When Ba₃ZrTi₂O₉ (barium zirconium titanium oxide) (P4mm, No. 99) (under uniaxial strain of -1.2% in the [100] direction) is calculated with PET-OMat-S (machine-learned potential), the cell volume per atom is 13.9 A^3/atom.
We ran Stillinger-Weber (force field) on Hg₂ZnTe₃ (mercury zinc telluride) (Imm2, No. 44) (under uniaxial strain of +3% in the [010] direction) and found that its cell volume per atom is 32.1 A^3/atom.
When BiAlS₃ (bismuth aluminum sulfide) (R3c, No. 161) is calculated with PBEsol+D3, the cell volume per atom is 20.6 A^3/atom.
We ran PBE on Li2TaVO6 (R3) and found that its cell volume per atom is 10.3 A^3/atom.
We ran PBEsol on CsCl-type RuSi (Pm3̄m, No. 221) (under uniaxial strain of -4.5% in the [001] direction) and found that its cell volume per atom is 12.1 A^3/atom.
We ran PET-OMat-S (machine-learned potential) on BiScO₃ (bismuth scandium oxide) (R3c, No. 161) (P = 3 GPa) and found that its cell volume per atom is 13.7 A^3/atom. In the lab, BiScO3 (C2) at ambient pressure shows a volume of 13.73 Å³/atom (diffraction).
We ran LDA on InN (indium nitride) and found that its cell volume per atom is 15.3 A^3/atom. When InN (P63mc) is measured, the volume is 15.39 Å³/atom (diffraction).
When TiNbMoSi₆ (titanium niobium molybdenum silicide) (P2, No. 3) (biaxial ε∥ = +2.4%, (001) plane) is calculated with WC, the cell volume per atom is 14.5 A^3/atom.
We ran PBE on Li₂TiTa intermetallic (Pmm2, No. 25) and found that its cell volume per atom is 17.3 A^3/atom.
We ran PET-OMAD-S (machine-learned potential) on Pd3Hg (Pm-3m) and found that its cell volume per atom is 15.7 A^3/atom.
When Hf₂HF (P4̄m2, No. 115) (P = 6 GPa) is calculated with PET-OMat-S (machine-learned potential), the cell volume per atom is 13.3 A^3/atom.
We ran LDA on Ga₃InSe₃S (P3m1, No. 156) and found that its cell volume per atom is 24.0 A^3/atom.
We ran MACE-MPA-0 (machine-learned potential) on ScLuO3 (R3c) and found that its cell volume per atom is 12.7 A^3/atom.
We ran PBEsol on Cu₂AuIn₂ intermetallic (P3m1, No. 156) (biaxial ε∥ = -1%, (101̄0) plane) and found that its cell volume per atom is 17.4 A^3/atom.
We ran r2SCAN on Ta₅Al₂C₃ (tantalum aluminum carbide) (R3̄m, No. 166) and found that its cell volume per atom is 13.7 A^3/atom.
We ran PET-OMAD-S (machine-learned potential) on β-Si₃N₄ (biaxial ε∥ = -1.5%, (101̄0) plane) and found that its cell volume per atom is 10.3 A^3/atom. Experiment gives unstrained Si3N4 (P63/m) a volume of 10.40 Å³/atom (295 K, diffraction).
We ran PBEsol on 2H-GaAgO₂ and found that its cell volume per atom is 11.9 A^3/atom. Measurements on GaAgO2 (Pna21) find a volume of 13.59 Å³/atom (293 K, diffraction).
We ran PBE on TiNiAl₂ intermetallic (Pmc2₁, No. 26) (biaxial ε∥ = +3%, (100) plane) and found that its cell volume per atom is 15.0 A^3/atom.
We ran SevenNet-l3i5+D3(BJ) (machine-learned potential) on BaSrHf₂O₆ (barium strontium hafnium oxide) (Pmm2, No. 25) and found that its cell volume per atom is 14.3 A^3/atom.
When RuCo₂NiSi₈ (ruthenium cobalt nickel silicide) (R3m, No. 160) (P = 5 GPa) is calculated with PBEsol, the cell volume per atom is 12.8 A^3/atom.
We ran GFN1-xTB (tight binding) on ordered AlP₀.₈As₀.₂ (I4̄, No. 82) (under uniaxial strain of +1.2% in the [001] direction) and found that its cell volume per atom is 21.5 A^3/atom.
We ran PBEsol on HfZrTi2O8 (Imm2) (+0.8% biaxial strain in the (001) plane) and found that its cell volume per atom is 11.6 A^3/atom.
When CaCo₂O₃ (calcium cobalt oxide) (Pmmn, No. 59) is calculated with PBE+U, the cell volume per atom is 13.2 A^3/atom.
We ran PBE+D3(BJ) on SnHfS₂Se₂ (P2/m, No. 10) and found that its cell volume per atom is 23.9 A^3/atom.
When Ba₂ZrTiS₆ (barium zirconium titanium sulfide) (P3̄m1, No. 164) is calculated with PET-OMat-S (machine-learned potential), the cell volume per atom is 24.9 A^3/atom.
We ran BLYP on Hg2Zn2S3Se (P3m1) and found that its cell volume per atom is 25.9 A^3/atom.
We ran GFN1-xTB (tight binding) on In2GaAlN4 (P3m1) (+0.8% biaxial strain in the (0001) plane) and found that its cell volume per atom is 15.1 A^3/atom.
We ran PET-MAD-S 1.6 (machine-learned potential) on rock-salt LuTe and found that its cell volume per atom is 27.1 A^3/atom. In the lab, it shows a volume of 26.48 Å³/atom (diffraction).
When Hf₂ZrSnO₈ (hafnium zirconium tin oxide) (Cmmm, No. 65) (P = 3 GPa) is calculated with PET-OMat-S (machine-learned potential), the cell volume per atom is 12.6 A^3/atom.
We ran SevenNet-l3i5 (machine-learned potential) on CoAl₃ intermetallic (Pm3̄m, No. 221) (under uniaxial strain of -2.4% in the [111] direction) and found that its cell volume per atom is 13.5 A^3/atom.
We ran r2SCAN on TiNb₂TaC₄ (titanium niobium tantalum carbide) (P2/m, No. 10) (biaxial ε∥ = +1.6%, (010) plane) and found that its cell volume per atom is 11.2 A^3/atom.
When InGaO₃ (indium gallium oxide) (C2/m, No. 12) is calculated with PBEsol, the cell volume per atom is 11.6 A^3/atom. Experiment gives InGaO3 (P63/mmc) a volume of 11.42 Å³/atom (diffraction).